LiGe3P3 (Pbam); r2SCAN; total magnetic moment per atom: 0.0 μ_B/atom
Nb3Ge2(100) surface (P4/mbm); r2SCAN; γ_surf: 1.9 J m-2
Y2ScNi (Pnma); r2SCAN; total magnetic moment per atom: 0.0 μ_B/atom
Ti3AlB4 (P-6m2); PBEsol; total magnetic moment per atom: 0.0 μ_B/atom
SrErAuTe3 (Cmcm); HSE06 (remark: 4f levels left out); computed minimum direct energy gap: 1.46 eV
LaGaTe2 (Pmc21); r2SCAN; formation energy from the elements: -1.2 eV/atom
Hf4BN2 (R-3m); r2SCAN; B_0: 201 GPa
MnNb4S8 (P63/mmc); r2SCAN; maximum local magnetic moment: 4.08 μ_B; saturation magnetization: 0.18 T; modulus of the electron spin polarization P(E_F): 31 %; ferromagnetic stabilization energy relative to the lowest competing magnetic order: 18 meV per magnetic atom; vs observed: saturation moment per atom 0.3231 μB (2H-NbS2 intercalate with 2a x 2a Mn superstructure, single crystal, 2 K, SQUID-VSM magnetometry); Mn0.25NbS2 (alloy): ordered moment 3.4 μB (for Mn, 4.2 K)
In31TcTe16Se32 (Cm); r2SCAN+rVV10; crystallographic density D_x: 5.06 g/cm3; energy above the lowest-energy combination of other phases: 42 meV atom⁻¹; cohesive energy E_c: 3.23 eV/atom
Au32TeS15 (P-43m); B3LYP; formation energy from the elements: -0.3 eV/atom
Ta3Te2(001) surface (I4/mmm), slab: large; r2SCAN; H adsorption energy (r2SCAN): 0.38 eV
Ga7RhTi8F48 (P-1); r2SCAN+U; formation energy from the elements: -3.2 eV/atom